Compound & Symmetry & System & Theory & Remark & Result & measured \\
\hline
CoBrCl & - & 2D sheet & PBEsol & - & cell parameter a 3.557 Å; cell parameter along the b axis 6.035 Å; average nearest-neighbor distance 2.429 Å; vertical distance between the top and bottom atoms 2.991 Å; min. Cl–1NN distance 2.378 Å; longest Cl bond length in the first coordination shell 2.397 Å & - \\
wurtzite zinc monoselenide & - & +1% strain along [0001], no Poisson relaxation & PBE & - & E(ε) − E(0) 0.557 meV atom⁻¹; uniaxial stress σ (positive in tension) 1.079 GPa & - \\
aurous bromide & #216 & - & SevenNet-0 (machine-learned potential) & - & volume per atom 30.6 Å³ per atom & AuBr (I41/amd): volume = 27.85 Å³/atom (diffraction) \\
CaMgAsCl & #25 & - & SevenNet-0 (machine-learned potential) & without LO-TO splitting & highest optical phonon frequency at Γ 298 cm-1 & - \\
magnesium monoxide & #136 & - & PET-OMat-S (machine-learned potential) & - & lowest zone-center optical phonon frequency (negative if imaginary) 101.3 cm-1 & - \\
Pd2GeSi & P4mm & +0.75% shear strain between [110] and [001] & r2SCAN & - & electronic DOS in a window of about ±0.2 eV centered on the Fermi energy 0.224 states/eV per atom; ⟨v$_F$⟩ 7.915 10⁵ m/s; E(ε) − E(0) 0.192 meV atom⁻¹; τ 0.533 GPa & - \\
antiferrodistortive strontium titanium trioxide & - & - & PBEsol & doubtful & directionally averaged hole effective mass (harmonic mean) 1.510 m_0 & - \\
HfZrSn2O8 & Pmmm & - & LDA & - & directionally averaged hole effective mass (harmonic mean) 1.713 m_0 & - \\
quartz (silicon(IV) oxide) & #154 & - & PBEsol & - & ΔE (vs. P41212 phase) 1.50 meV atom⁻¹ & - \\
CsKH$_6$PbO$_6$ & #146 & - & SCAN & - & volume per atom 12.0 Å³ per atom & - \\
Hf2Nb3N5 & R-3m & at 20 GPa & LAK & - & electronic DOS in a window of about ±0.2 eV centered on the Fermi energy 0.356 states/eV per atom & - \\
Ba$_2$SbVO$_6$ & #38 & - & r2SCAN & - & volume per atom 23.8 Å³ per atom & - \\
ordered Cd$_{0.5}$Zn$_{0.5}$Se$_{0.75}$Te$_{0.25}$ & #8 & biaxial ε$_∥$ = -3%, (001) plane & SevenNet-0 (machine-learned potential) & - & E(ε) − E(0) 8.887 meV atom⁻¹; half-trace of the in-plane stress tensor (compression negative) -1.708 GPa & - \\
β′-AgZn & #221 & biaxial ε$_∥$ = +2%, (001) plane & PBEsol & - & electronic DOS in a window of about ±0.2 eV centered on the Fermi energy 0.246 states/eV per atom; ⟨v$_F$⟩ 14.08 10⁵ m/s & - \\
Li$_2$CuW$_2$O$_8$ & #2 & uniaxially strained by +3% along [100] & revPBE & - & computed E$_{gap}$ 0.49 eV & - \\
ordered Ge$_{0.25}$Si$_{0.75}$ & #156 & - & PBEsol & - & lowest zone-center optical phonon frequency (negative if imaginary) 80.84 cm-1 & - \\